DFT results

With PET-OMat-S (machine-learned potential), we obtain for the neutral Si vacancy in willemite-II Si3N4 (Si-rich limit, 28-atom supercell) a defect formation energy of 10.10 eV.
Calculations on a two-dimensional (2D) nanosheet of thallium iodide TlI (Cmcm) (number of layers: 3) with HSE06@PBE yield a calculated band gap of 2.74 eV. Measurements on bulk TlI (Cmcm) find a band gap of 2.79 eV.
Calculations on the (100) surface of yttrium platinum silicide YPt2Si2 (P4/nmm) (thickness t = 8.4 Å) with rev-vdW-DF2 yield a calculated band gap of 0.00 eV. Measurements on bulk YPt2Si2 (P4/nmm) find a band gap of 0 eV (a metal, no gap).
Calculations on a neutral Ga interstitial in Ga2AlAs2Sb (Cm) (36-atom host supercell, chemical potentials taken from the elemental phases) with LDA (remark: doubtful: it includes the strain energy of another functional's geometry) yield a defect formation energy of 1.11 eV.
Calculations on the Li-Na-Pb compound Li2NaPb (Fm-3m) with AM05 (remark: doubtful) yield a density of states within about 0.4 eV of the Fermi level of 0.402 states/eV per atom.
Calculations on CrB-type TaB(001) surface (thickness t = 9.4 Å) with PET-MAD-S 1.6 (machine-learned potential) yield a surface energy of 3.68 J/m².
With PBE, we obtain for the scandium zinc indium oxide ScZnInO4 (R3m) a bulk modulus of 142 GPa.
With PBE+D3(BJ), we obtain for ordered CdS0.6Se0.2Te0.2(11-20) surface (R3m) (thickness t = 4.2 Å) a calculated smallest direct gap of 2.134 eV.
Calculations on HfSiN2O (Cc) with LDA yield an energy of formation of -2.16 eV per atom.
Calculations on tetragonal HfO2(100) surface (thickness t = 10.8 Å) with PBEsol (remark: doubtful: the cells may differ in a second way, such as a distortion that only some of them made, so their differences needn't come from the stated change) yield a calculated band gap of 3.86 eV. As measured, bulk HfO2 (phase not stated) has a band gap of 5.9 eV.
Calculations on the Ag-Zn compound Ag2Zn (I4/mmm) with PBE yield a density of states within about 0.4 eV of the Fermi level of 0.273 states/eV per atom.
With r2SCAN, we obtain for an Al atom occupying a Ni lattice site (site 2 of 3) in cobalt nickel silicide CoNi3Si4 (Pm) (+2% biaxial strain in the (100) plane (indexed on the ordered cell), 8.33% Al doping) a density of states within about 0.4 eV of the Fermi level of 0.304 states/eV per atom.